Computed values

## Rb2Ba3Si4Te4O24 [R-3]
r2SCAN+rVV10 results
bulk modulus: 103 GPa

## Hf₆Zr₈Pd₇ [I4/mmm]
DFT-PBEsol results
bulk modulus: 136 GPa

## ThSi [Cmcm]
DFT (r2SCAN) results
bulk modulus: 100 GPa

## Zn2NiO4 [P4122]
DFT (r2SCAN) results
bulk modulus: 190 GPa

## Fe2AlB2 [I41/amd]
DFT (r2SCAN) results
bulk modulus: 233 GPa
measured: Fe2AlB2 (Cmmm): bulk modulus 162.4 GPa (298 K, mechanical resonance)

## Sr₁₅Ti₁₆N₃₂ [P4mm]
DFT-PBEsol results
bulk modulus: 126 GPa

## BaYO₂ [P6₃/mmc]
r2SCAN+rVV10 results
bulk modulus: 94 GPa

## Li₃CaLuSiN₄ [P2₁/m]
DFT (r2SCAN) results
bulk modulus: 118 GPa

## CaAl₄ [I4/mmm]
DFT (r2SCAN) results
bulk modulus: 60 GPa

## CuAlBPN₄ [I4̄]
DFT (r2SCAN) results
bulk modulus: 268 GPa

## V₂Mo₂O₁₁ [Pmmn]
r2SCAN+rVV10 results
bulk modulus: 65 GPa

## Cs2Hf6P3Te6 [P-31m]
r2SCAN+rVV10 results
bulk modulus: 49 GPa

## Ba₃In₂Sn₂Cl₂ [P6₃/mmc]
r2SCAN+rVV10 results
bulk modulus: 36 GPa

## Hf₅BN₃ [R3̄m]
DFT (r2SCAN) results
bulk modulus: 219 GPa

## ScZr6Sn2N6 [R-3m]
DFT (r2SCAN) results
bulk modulus: 176 GPa

## NiRh₃ [P6₃/mmc]
DFT (r2SCAN) results
bulk modulus: 250 GPa